First-principles data

| Formula | Space group | Case | experiment | Functional | Calculated largest energy gap near the Fermi level [eV] | Calculated HOMO-LUMO gap [eV] |
|---|---|---|---|---|---|---|
| Mo2 S3 Se1 | Imm2, orthorhombic | - | Mo2 S3 Se1 (alloy, P63/mmc): optical gap 1.79 eV (1 layer, photoluminescence) | HSE06@PBE | 1.240 | 1.240 |
| O4 Si1 Sn1 | Cmmm, orthorhombic | neutral tin-on-silicon antisite defect, 24-atom supercell at +0.8% (001) epitaxial strain, {001} in tetragonal indexing | - | PBE+D3(BJ) | 2.234 | 2.234 |